Within DD-RSH-CAM with spin-orbit coupling, Ba2TeBr2 [Pnma] is found to have a theoretical bandgap energy of 3.44 eV. TlFeO3 [#62] was studied in DFT-HSE06, where its atomic volume equals 11.3 Å³/atom. In experiments on TlFeO3 (Pnma), the volume is 11.28 Å³/atom (diffraction). Y4AgTe [#62] was studied in r²SCAN+rVV10, where its bulk modulus B equals 61 GPa. Within r²SCAN, for its lowest face, Y2SiTe [R-3m] is found to have a γs of 0.68 J/m2 and a Φ of 3.94 eV. The (102) surface of In4Sb3Se [I-42m] was studied in r²SCAN+rVV10, where its surface energy σ equals 0.44 J/m2. Within DFT-HSE06, InGaSe3 [#169] is found to have a theoretical bandgap energy of 2.32 eV. Interstitial S in Sc4As3Te [Cmmm] was studied in DFT-r2SCAN, where its E_bind (single S interstitial) equals -1.28 eV, its volume occupied by a single inserted S atom equals 33.1 Å3 and its M_tot(host cell + one S atom) − M_tot(host cell) equals 0.00 μ_B. Within r²SCAN+rVV10, NiGeSb [#14] is found to have a mean E_vac for a set of vacancies of 1.81 eV.